Calculated properties

- LaRbO₂ (R3̄m): r2SCAN m_h (∥ ab) 1.9 m₀, hole eff. mass (c direction) 3.1 m₀
- 2H-tungsten diselenide (P6₃/mmc): r2SCAN+rVV10 Pugh's ratio B/G 1.37, speed of sound (longitudinal) 3.36 km/s, shear sound velocity 2.04 km/s, average elastic wave velocity v_m 2.25 km/s, θ_Debye 245 K, κ_ph,min 0.55 W m⁻¹ K⁻¹ [expt.: Debye temperature = 235 K (polycrystal, calorimetric, relaxation calorimetry)]
- Mo₂CaO₄ (Cmcm): r2SCAN+U elastic constant C11 265 GPa, elastic constant C12 142 GPa, elastic constant C13 99.1 GPa, elastic constant C22 248 GPa, elastic constant C23 140 GPa, elastic constant C33 261 GPa
- Sn₂RuMg (Cmcm): r2SCAN 4d-projected local density of states at the Fermi level per eV per ruthenium atom 0.45, 5s-projected local density of states at the Fermi level per eV per tin atom 0.028, 5p-projected local density of states at the Fermi level per eV per tin atom 0.16